Within DFT-PBEsol, tetragonal TaSrO3 (space group I4/mcm) (uniaxial [110] strain of +1%) is found to have a computed E_gap of 0.00 eV.
Within DD-PBE0, orthorhombic POBr3 (space group Pmn2_1) (at the lattice parameters of POCl3) is found to have a computed E_gap of 6.08 eV.
C8H26Al2N4 (space group P-1) (-1% biaxial strain in the (001) plane) was studied in rVV10, where its computed E_gap equals 3.46 eV.
Within EV93, hexagonal ScLa3Sb5 (space group P6_3/mcm) is found to have a computed E_gap of 0.00 eV.
Within DFT-HSE06, low quartz (SiO2) (+3% shear deformation between [0001] and [11-20]) is found to have a computed E_gap of 7.62 eV. Experiment gives unstrained SiO2 (quartz, P3121) a band gap of 9.0 eV (approximate).
scheelite-type PbWO4 (space group I41/a) (+0.5% uniaxial strain along [001]) was studied in DFT-HSE06, where its computed E_gap equals 4.54 eV. In the lab, unstrained PbWO4 (I41/a) shows an optical gap of 4.3 eV (exciton peak from polarized reflectivity).
Within DD-RSH-CAM, ε-Bi2O3 (space group Pccn) (uniaxial [100] strain of +2%) is found to have a computed E_gap of 3.77 eV. Measurements on unstrained Bi2O3 (phase not stated) find a band gap of 2.8 eV (300 K, direct).
Within HSE06+D3(BJ), C34H30N4S2 (space group P-1) is found to have a computed E_gap of 0.81 eV.
Within DFT-r2SCAN, monoclinic HgPb2Sn2Se5 (space group Cm) is found to have a computed E_gap of 0.24 eV.
Within DFT-HSE06, orthorhombic TaTi (space group Pmmn) is found to have a computed E_gap of 0.00 eV.
Within GW (G0W0 from HSE06), tetragonal MnCsSb (space group P4/nmm) (at the lattice parameters of RbMnSb) is found to have a computed E_gap of 1.13 eV.
Cs2NaSmCl6 (space group Fm-3m) was studied in PBEsol+SOC (remark: doubtful: so small a gap may close between the k-points), where its computed E_gap equals 0.08 eV. In the lab, Cs2NaSmCl6 (Fm-3m) shows an optical gap of 4.71 eV (nanostructure, UV-vis absorption).
Within N12, hexagonal Hf4C2TeSe (space group P-6m2) is found to have a computed E_gap of 0.00 eV.
Within DFT-HSE06, RuCo2NiAl4 (space group P4/mmm) is found to have a computed E_gap of 0.00 eV.
Within SOGGA11-X, orthorhombic AlIn4P4Sb (space group Imm2) is found to have a computed E_gap of 2.76 eV.
rhombohedral Au3LiNa2C6 (space group R32) was studied in DFT-HSE06, where its computed E_gap equals 2.85 eV.